Simulation summary

Q: What does HSE06@PBE give for SnSi3O8 (C2/m)?
A: The calculated band-gap energy is 5.35 eV.

Q: What does MACE-MPA-0 (machine-learned potential) give for AgSbTi2O6 (R3) (ε_biax = -2.25% in the (0001) plane) (remark: doubtful: it relaxed to a cell whose proportions differ from the given one's by over 8%)?
A: The strain energy is 7.720 meV per atom and the average in-plane normal stress (+ tensile, − compressive) is -3.923 GPa.

Task: estimate the PET-OMat-S (machine-learned potential) result for PtCo2NiSi4 (Pm) (remark: without LO-TO splitting).
Answer: maximum zone-center phonon frequency (no LO-TO splitting) 431 1/cm

Q: What does PBEsol give for GeSiO4 (C2)?
A: The lattice constant a is 8.926 angstrom, the b is 5.055 angstrom, the lattice constant c is 8.425 angstrom, the crystallographic density Dx is 2.878 g/cc, the average distance from each atom to its closest neighbor is 1.674 angstrom and the angle β between the conventional lattice vectors a and c is 90.88 °.

Q: What does PBEsol give for Sr2ZrRuO6 (P4/mmm)?
A: The magnetic moment per atom is 0.20 μB per atom.

Q: What does PBEsol give for CuPt-ordered Ga2AsSb (R3m)?
A: The lattice constant a is 4.167 angstrom, the lattice constant c is 20.44 angstrom, the crystallographic density Dx is 5.447 g/cc, the average distance from each atom to its closest neighbor is 2.503 angstrom, the shortest As–neighbor distance in the first coordination shell is 2.450 angstrom and the longest As–neighbour distance in the first coordination sphere is 2.522 angstrom.

Task: estimate the TPSS result for W7Mo (P-4m2) (-1.5% strain applied along the [110] axis).
Answer: electronic density of states near the Fermi level (within about 0.2 eV) 0.335 states/eV per atom

Task: estimate the optB86b-vdW result for Rh2Pt (R32).
Answer: calculated band-gap energy 0.00 eV

Task: estimate the rev-vdW-DF2 result for GeS (Cmcm).
Answer: volume 20.2 Å3/atom
In the lab, GeS (Pnma) shows a volume of 20.48 Å³/atom (diffraction).

Task: estimate the MS2 result for CuGaAsCl (I212121).
Answer: hole effective mass (harmonic mean over directions) 0.908 m0

Q: What does LDA give for GeBi2Sb2Te7 (P3m1) (remark: doubtful: it includes the strain energy of another functional's geometry)?
A: The formation enthalpy is -0.14 eV per atom.

Q: What does MACE-MPA-0 (machine-learned potential) give for PbCdTe2 (C2/m) (-1% biaxial strain in the (001) plane)?
A: The volume is 31.6 Å3/atom.

Q: What does LDA give for SiC (P3m1)?
A: The formation enthalpy is 0.49 eV per atom.
When SiC (cubic, F-43m) is measured, the formation enthalpy is -66.9 kJ/mol (298 K).

Task: estimate the r²SCAN result for Ti3WSi8 (Amm2).
Answer: electronic density of states near the Fermi level (within about 0.4 eV) 0.446 states/eV per atom

Q: What does PBEsol give for La3Ni4Si4 (Immm) (ε_biax = -1% in the (001) plane)?
A: The electronic density of states near the Fermi level (within about 0.4 eV) is 0.794 states/eV per atom, the strain energy is 1.791 meV per atom and the average in-plane normal stress (+ tensile, − compressive) is -1.480 GPa.

Task: estimate the PBEsol result for ZrTiN2 (R-3m).
Answer: electronic density of states near the Fermi level (within about 0.2 eV) 0.402 states/eV per atom and average Fermi velocity 6.745 10⁵ m/s

Q: What does PBEsol give for AlB4N5 (R3m) (ε_biax = +2% in the (10-10) plane)?
A: The lattice constant c is 33.55 angstrom, the crystallographic density Dx is 3.341 g/cc, the average distance from each atom to its closest neighbor is 1.591 angstrom, the shortest N–neighbor distance in the first coordination shell is 1.550 angstrom, the longest N–neighbour distance in the first coordination sphere is 1.652 angstrom and the out-of-plane strain normal to (10-10) is -0.683 %.

Task: estimate the PBE result for Ni3Ga2Sn2 (Cm) (+1% strain applied along the [100] axis).
Answer: lattice constant a 11.99 angstrom, b 3.967 angstrom, lattice constant c 5.070 angstrom, crystallographic density Dx 7.912 g/cc, average distance from each atom to its closest neighbor 2.512 angstrom and shortest Ni–neighbor distance in the first coordination shell 2.468 angstrom

Task: estimate the PBE result for RuPtCu2Al8 (C222) (ε_biax = -2.25% in the (001) plane).
Answer: electronic density of states near the Fermi level (within about 0.4 eV) 0.408 states/eV per atom

Task: estimate the rev-vdW-DF2 result for Mn2P2S3Se3 (Cm).
Answer: CBM effective mass 1.60 m0

Task: estimate the PBE result for TiSi2O6 (C2) (remark: doubtful).
Answer: CBM effective mass 5.14 m0

Q: What does PBE give for NbTi3O8 (C2/m) (remark: doubtful)?
A: The electronic density of states near the Fermi level (within about 0.4 eV) is 0.353 states/eV per atom.

Task: estimate the PBE+U result for Mn2BiSb2O7 (Cmc21).
Answer: magnetic moment per atom 0.00 μB per atom

Task: estimate the PBE result for monoclinic TiO (ε_biax = -3% in the (001) plane) (remark: doubtful: the average over energy may be far from the value at the Fermi level itself, and can even change the other way).
Answer: electronic density of states near the Fermi level (within about 0.2 eV) 0.349 states/eV per atom